optB86b-vdW run on ordered Hf₀.₅Ti₀.₅SSe, isolated sheet, isotropic in-plane strain of -1.6% finished: WF = 5.59 eV
PET-OMAD-S (machine-learned potential) run on Sr2Hg4CdAl [R-3m] (remark: without LO-TO splitting) finished: maximum zone-center phonon frequency (no LO-TO splitting) = 136 1/cm
DFT-LDA run on ordered SnSr₀.₅Ca₀.₅Ti₂O₆ [I4/mmm] finished: E_form = -3.02 eV per atom
PBE+D3(BJ) run on V₃ZrSe₆Te₂ [Pm] finished: magnetization M = 0.27 Bohr magnetons per atom
CHGNet 0.3.0+D3(BJ) (machine-learned potential) run on In4S5Se [C2], at 2 GPa (remark: doubtful: it relaxed to a cell whose proportions differ from the given one's by over 8%) finished: cell volume per atom = 22.0 Å3/atom
DFT (PBEsol) run on ordered GaAs₀.₈Sb₀.₂ [Cm], uniaxially strained by +4.5% along [010] finished: cell volume per atom = 24.6 Å3/atom
PBE+D3(BJ) run on SbSeI [Pnma], +0.5% uniaxial strain along [100] (remark: doubtful) finished: direction-averaged hole mass mh (harmonic mean) = 0.641 m0
SevenNet-l3i5 (machine-learned potential) run on BaMo₂As₂ [I4/mmm] finished: E_form = -0.55 eV per atom
DFT (PBEsol) run on ZrSiC₂ [R3m], at a pressure of 2.5 GPa finished: a-axis length = 3.273 Å, lattice parameter c = 67.01 Å, calculated density = 4.594 g/cc, average nearest-neighbor distance = 1.970 Å, shortest bond length from Zr to its first coordination sphere = 2.088 Å, maximum first-shell Zr–neighbour separation r_max = 2.233 Å
HSE03 run on InGe₂SbTe₅ [P3m1] finished: calculated Eg = 0.35 eV
BLYP run on Li₂Co₃NbO₈ [R-3m] finished: calculated minimum direct band gap = 1.040 eV
DFT (PBEsol) run on ZnIn [Pm-3m] finished: calculated density = 7.380 g/cc, average nearest-neighbor distance = 2.975 Å, a-axis length = 3.435 Å, mean bond length between the In site and its 8 nearest neighbours = 2.975 Å
PBE+U run on Fe₆MoO₁₂ [P1] finished: magnetization M = 0.00 Bohr magnetons per atom
DFT (PBEsol) run on CuGaSe₂ [P6₃/mmc], (0001) plane strained biaxially by -3% finished: cell volume per atom = 21.4 Å3/atom; vs lab value: unstrained CuGaSe2 (I-42d): volume = 21.76 Å³/atom (293 K, diffraction)
GFN1-xTB (tight binding) run on 6H-SiC, (0001) plane strained biaxially by -1.6% finished: electron band mass = 0.61 m0; vs lab value: unstrained SiC (6H, P63mc): electron mass = 0.69 m_e
DFT (PBEsol) run on Ba₂FeSnO₆ [Cmmm] finished: E_form = -2.13 eV per atom
DFT-LDA run on B2 CsCl (remark: without LO-TO splitting) finished: maximum zone-center phonon frequency (no LO-TO splitting) = 112 1/cm; vs lab value: CsCl (Pm-3m): highest zone-centre phonon = 101 cm⁻¹ (film, far-infrared transmission)
r2SCAN meta-GGA run on AlHf₂NbO₈ [I-4] finished: a-axis length = 4.930 Å, lattice parameter c = 10.39 Å, calculated density = 7.955 g/cc, average nearest-neighbor distance = 1.889 Å
r2SCAN meta-GGA run on IrNi₃Si₄ [Pm], ε_biax = +1.5% in the (010) plane, all other strains zero finished: density of states N(E) averaged over approximately EF ± 0.2 eV = 0.259 states/eV per atom, strain energy = 6.895 meV/atom, mean in-plane normal stress in the tension-positive convention = 5.750 GPa
PET-OMAD-S (machine-learned potential) run on ordered Na₀.₅Li₀.₅TaO₃ [R3], uniaxially strained by -1.5% along [11-20] finished: strain energy = 1.564 meV/atom, uniaxial tensile stress (negative in compression) = -2.945 GPa
vdW-DF-C09 run on wurtzite BP finished: elastic constant C33 = 447.6 GPa, elastic constant C44 = 128.7 GPa, isotropic Poisson ratio (VRH) = 0.139, hardness (Vickers, empirical estimate) = 23.66 GPa, polycrystalline longitudinal sound velocity = 11.32 km/s, transverse elastic wave velocity in the polycrystal = 7.331 km/s; vs lab value: BP (F-43m): Poisson's ratio = 0.19; BP (sphalerite, F-43m): Knoop hardness = 3200 kgf/mm²
PBE+D3(BJ) run on Al₂PBr [R3m] finished: direction-averaged hole mass mh (harmonic mean) = 0.421 m0, Voigt–Reuss–Hill shear modulus = 12.13 GPa, E_Hill = 31.54 GPa, elastic constant C11 = 63.72 GPa, elastic constant C12 = 23.96 GPa
DFT-LDA run on 1T-PtSe2 [P-3m1], -3% biaxial strain in the (0001) plane finished: density of states N(E) averaged over approximately EF ± 0.2 eV = 0.255 states/eV per atom
r2SCAN meta-GGA run on ZrTa₂C₃ [C2/c] (remark: doubtful: it includes the strain energy of another functional's geometry) finished: energy per atom referenced to the Immm atomic arrangement = -0.404 meV/atom